According to DFT-r2SCAN, Sr₄GeBr₄ (space group C2/m) has a density ρ of 3.73 g/cm^3, a decomposition energy (negative if stable) of -9 meV/atom and a cohesive energy per atom of 3.67 eV per atom.
Experiment gives BaO2 (I4/mmm) a formation enthalpy of -628 kJ/mol, or -2.17 eV/atom. According to DFT-r2SCAN, tetragonal barium peroxide (space group I4/mmm) has an E_form of -2.04 eV per atom.
At the r2SCAN+rVV10 level, Au2I3Cl (space group P-1) shows a modulus of rigidity (G) of 5 GPa and a Young's modulus (Y) of 13 GPa.
At the PBEsol+DMFT at 600 K, paramagnetic level, Sc₂TiN₃ (space group P-3m1) (double counting: following, bands: pbesol, kelvin: 600) shows a DMFT bandgap Eg in the PM phase of 0.0 eV, a m*/m_band (DMFT) of 1.12, a DMFT-calculated electronic heat capacity coefficient per f.u. of 3.2 mJ/(mol K²), a long-lived local magnetic moment (DMFT) of 0.09 Bohr magnetons and an instantaneous local moment (DFT+DMFT) of 1.37 Bohr magnetons.
At the r2SCAN+U level, HfVI6 (space group P-31m) shows a density ρ of 5.00 g/cm^3 and a decomposition energy (negative if stable) of -1 meV/atom.
Experiment gives BaAl2O4 (P63) an optical gap of 6.5 eV (roughly, at 10 K, by ultraviolet excitation spectroscopy, on a powder). At the r2SCAN+rVV10 level, BaAl2O4 (space group P6322) shows a theoretical band-gap energy of 4.43 eV.
According to AFQMC on the volume (against r2SCAN+rVV10), Ga2Te2S (space group Imm2) has an AFQMC volume correction of -0.9 %.
At the r2SCAN+DMFT on the frontier bands at 600 K level, MgVO₃ (space group Cmcm) shows a single-axis instantaneous local moment (frontier-band DMFT) of 1 Bohr magnetons.
At the DFT-r2SCAN level, YFeSi₃ (space group I4mm) shows an E_form of -0.48 eV per atom.
At the DFT-r2SCAN level, ZnGeAsP (space group I212121) shows a magnetic moment of 0.00 Bohr magnetons per atom.
At the diffusion Monte Carlo on cohesion (with LDA's fixed nodes, against r2SCAN+rVV10) level, CNS₂F₅ (space group P-1) shows a DMC correction to E_coh of -0.20 eV per atom.
At the DFT-HSE06 level, SrPr2Si2S8 (space group Cc) (remark: 4f levels left out) shows a theoretical direct band gap of 3.73 eV and a theoretical band gap including spin-orbit coupling of 3.69 eV.